First-principles data

| formula | symmetry | case | theory | remark | result | expt. |
|---|---|---|---|---|---|---|
| WSi2C3 | Imm2 | uniaxially strained by +1.5% along [001], zero transverse strain | HSE06 | - | calculated band gap 0.00 eV | - |
| Hf2NbCN2 | I4/mmm | - | PET-OMAD-S (machine-learned potential) | without LO-TO splitting | highest zone-center phonon 656 cm⁻¹ | - |
| MgRuCoSi | F-43m | keeping the MgRuRhSi lattice | SCAN | - | density of states within about 0.2 eV of the Fermi level 0.353 states/eV per atom; mean Fermi velocity 6.465 10⁵ m/s; largest spin moment on one atom 0.255 μB | - |
| ZrMo2O8 | C2/c | -2.25% uniaxial strain along [001] | LC-ωPBE | - | calculated band gap 9.79 eV | - |
| InGaN2 | Pmc21 | - | r2SCAN | - | lowest optical phonon at the zone centre (negative if imaginary) 91.76 cm⁻¹; mean lattice thermal conductivity at 300 K 71.62 W/(m K); mean lattice thermal conductivity at 300 K with a single isotope of each element 75.34 W/(m K) | - |
| α-quartz SiO2 | P3221 | at 12 GPa | r2SCAN | - | volume 10.4 Å³ per atom | SiO2 (P3221) at ambient pressure: volume = 12.56 Å³/atom (298 K, diffraction) |
| MgSn2GeO4 | I4mm | - | optB88-vdW | - | formation energy -1.63 eV per atom | - |
| Ti3Ta2Zn | Cmmm | - | PBEsol | doubtful: the cells may differ in a second way, such as a distortion that only some of them made, so their differences needn't come from the stated change; without LO-TO splitting | highest zone-center phonon 254 cm⁻¹ | - |